Calculated properties

[PBEsol] Sc8KB12 in No. 51: V/N = 14.2 Å³/atom
[r²SCAN] Al2Ni3Si in No. 123: V/N = 11.4 Å³/atom
[r²SCAN] CsTiNb2W8Si22N44 in Pm: V/N = 13.5 Å³/atom
[r2SCAN+rVV10] GaC5NH5I3 in P-1: V/N = 18.5 Å³/atom [observed: volume 18.78 Å³/atom (123 K, diffraction)]
[r2SCAN+rVV10] Cs4CaH4S in I4/m: V/N = 28.0 Å³/atom
[optB86b-vdW] cubic MoF6 in Im-3m: V/N = 18.7 Å³/atom [observed: MoF6 (Pnma): volume 14.16 Å³/atom (diffraction)]
[r2SCANh] Ca23YPaW7O48 in P-1: V/N = 13.0 Å³/atom
[r²SCAN] Pt3Pd3Na2GeSi3 in No. 8: V/N = 16.9 Å³/atom
[r2SCAN+rVV10] Re2BiO6 in No. 15: V/N = 12.0 Å³/atom
[r2SCAN+rVV10] NbTa5Cs6BrF35 in No. 1: V/N = 17.9 Å³/atom
[r2SCAN+rVV10] Al2Te5 in No. 12: V/N = 32.5 Å³/atom
[r2SCAN+rVV10] CaBi2O4 in C2/m: V/N = 16.9 Å³/atom
[r²SCAN] Ti2PdAsTe2 in No. 166: V/N = 20.4 Å³/atom
[HSEsol] Pt4LiCs7Br8Cl16 in No. 35: V/N = 31.0 Å³/atom
[r²SCAN] Sn2GeO6 in No. 14: V/N = 11.1 Å³/atom
[r2SCAN+rVV10] TaSe3 in P21/m: V/N = 21.9 Å³/atom
[r2SCAN+rVV10] NaSi4As5 in No. 11: V/N = 23.9 Å³/atom
[r²SCAN] TaCu5Pm2Ba4O14 in No. 127: V/N = 14.1 Å³/atom
[HSE06] TiO2 in Fd-3m: V/N = 23.9 Å³/atom [observed: TiO2 (P42/mnm): volume 10.41 Å³/atom (diffraction)]
[r²SCAN] Ni11Ta3H2Te2 in No. 139, treated as non-magnetic: V/N = 13.0 Å³/atom
[r²SCAN] orthorhombic perovskite HgKF3: V/N = 17.2 Å³/atom [observed: HgKF3 (Cmmm): volume 17.15 Å³/atom (diffraction)]
[r²SCAN] Co2Ti2GeTe in No. 115: V/N = 15.6 Å³/atom
[HSEsol] Be4ZnO5 in No. 36: V/N = 7.5 Å³/atom
[r2SCAN+U] MnAl2O4 spinel in Fd-3m: V/N = 9.9 Å³/atom
[r²SCAN] Sc2Se in P4/nmm: V/N = 19.6 Å³/atom
[r²SCAN] Hf2KSb2O in No. 127: V/N = 26.1 Å³/atom
[r2SCAN+rVV10] PaNaO3 in No. 161: V/N = 14.6 Å³/atom
[r2SCAN+U] NaNiAsO4 in R-3: V/N = 13.4 Å³/atom
[HSE06] Al5Bi3O12 in No. 230: V/N = 11.5 Å³/atom
[r²SCAN] ZnCa3O4 in No. 2: V/N = 13.3 Å³/atom
[r²SCAN] Sc2Zr2Mn3Fe3Ru2 in P-6m2: V/N = 15.7 Å³/atom
[HSE06] Mg2PtTi2O8 in C2/m: V/N = 11.2 Å³/atom